Computed values

Au2CoSn [F-43m] was studied in RPA@PBEsol (remark: doubtful: it includes the strain energy of another functional's geometry), where its formation energy from the elements equals 0.13 eV/atom.
ordered Cd0.875Zn0.125S0.75Se0.25 [No. 156] was studied in SevenNet-0 (machine-learned potential) (remark: without LO-TO splitting), where its ω_max(Γ) equals 281 cm⁻¹.
ordered Hf0.5Ti1.5CN [No. 47] (+1% biaxial strain parallel to (001), zero out-of-plane strain) was studied in r²SCAN, where its N(E) within ~0.2 eV of EF equals 0.289 states/eV per atom, its elastic strain energy equals 4.199 meV atom⁻¹ and its average in-plane normal stress (+ tensile, − compressive) equals 6.554 GPa.
Within vdW-DF-cx, the Pt-Ni-Zn compound Pt5NiZn4 [No. 123] (remark: doubtful: it includes the strain energy of another functional's geometry) is found to have a formation energy from the elements of -0.50 eV/atom.
the Zr-V-Mo compound Zr2V3Mo2 [No. 166] was studied in MACE-MPA-0 (machine-learned potential) (remark: doubtful: it relaxed to a cell whose proportions differ from the given one's by over 8%), where its V/N equals 16.6 Å3/atom.
Within rVV10, tantalum(IV) oxide [No. 42] is found to have a calculated bandgap energy of 0.00 eV. As measured, TaO2 (P42/mnm) has a band gap of 0.3 eV (film, spectroscopic ellipsometry).
Within r²SCAN+D3(BJ), FeNb2S6 [Cm] (+1.6% uniaxial strain along [010]) is found to have an elastic strain energy of 2.113 meV atom⁻¹ and a uniaxial stress (tension positive) of 2.303 GPa.
InSnTe (indium tin telluride) [No. 166] was studied in LDA, where its formation energy from the elements equals -0.17 eV/atom.
Within r²SCAN, the Co-Rh-Cu-Al compound CoRh3Cu4Al8 [No. 44] is found to have a largest Cu–ligand distance in the first coordination shell of 2.892 Å.
Within rev-vdW-DF2, titanium tritelluride [No. 11] (uniaxial strain ∥ [100]: +1.5%) is found to have a V/N of 27.2 Å3/atom.
Within r²SCAN, Au2CdSiSe4 [Pmn21] is found to have an onset of the high-absorption region (α ≥ 10/μm) of 2.529 eV, a reflectance (589 nm) of 28.04 %, a n(589 nm) of 3.242, a n(193 nm) of 1.878 and a k at 193 nm of 1.846.
the Co-Ag-Pd compound Co2AgPd [No. 11] was studied in PBEsol, where its lowest zone-center optical phonon frequency (negative if imaginary) equals 63.37 cm⁻¹.
PbCrF6 (lead chromium fluoride) [No. 166] was studied in MACE-MPA-0 (machine-learned potential), where its V/N equals 13.7 Å3/atom.
Within LDA, gold trichloride [No. 14] (remark: doubtful) is found to have a harmonic average of the effective mass of holes over crystal directions of 3.110 m_0.
Mg3CdZn2Te6 (magnesium cadmium zinc telluride) [No. 8] was studied in PBEsol, where its formation energy from the elements equals -0.59 eV/atom.
Within PET-OMat-S (machine-learned potential), Mn6FeAlO2 (manganese iron aluminum oxide) [No. 225] is found to have a K0 of 74 GPa.
Within MACE-MPA-0 (machine-learned potential), BaYMn2O6 (barium yttrium manganese oxide) [No. 123] is found to have a V/N of 12.0 Å3/atom. In experiments on BaYMn2O6 (P2), the volume is 11.58 Å³/atom (diffraction).
Within PBEsol, AlSiO3 [P-31m] (-2% uniaxial strain along [1-100]) is found to have a V/N of 10.7 Å3/atom.
Within PBEsol, aluminium niobate [No. 18] (under biaxial strain of +0.5% in the (100) plane) is found to have a V/N of 10.2 Å3/atom.
MgScAg2 [P4/mmm] (on the lattice of MgYAg2) was studied in r²SCAN, where its K0 equals 44 GPa.
Within vdW-DF-cx, the W-Ir-Pt-Ni compound W2IrPtNi2 [No. 99] (remark: doubtful: it includes the strain energy of another functional's geometry) is found to have a formation energy from the elements of -0.05 eV/atom.
Fr2AsOF5 [No. 107] (uniaxial strain ∥ [110]: -2.4%) was studied in PBEsol (remark: doubtful), where its harmonic average of the effective mass of holes over crystal directions equals 2.385 m_0.
the Ba-La-Co compound BaLa2Co [No. 166] was studied in PET-OMat-S (machine-learned potential), where its lowest zone-center optical phonon frequency (negative if imaginary) equals 24.84 cm⁻¹.
Ba2CdPb7 [P-4m2] was studied in r²SCAN, where its density equals 8.541 g/cm3, its ⟨dNN⟩ equals 3.277 Å, its lattice parameter a equals 5.061 Å, its c lattice constant equals 13.95 Å and its average distance from the Pb site to its first coordination shell equals 3.189 Å.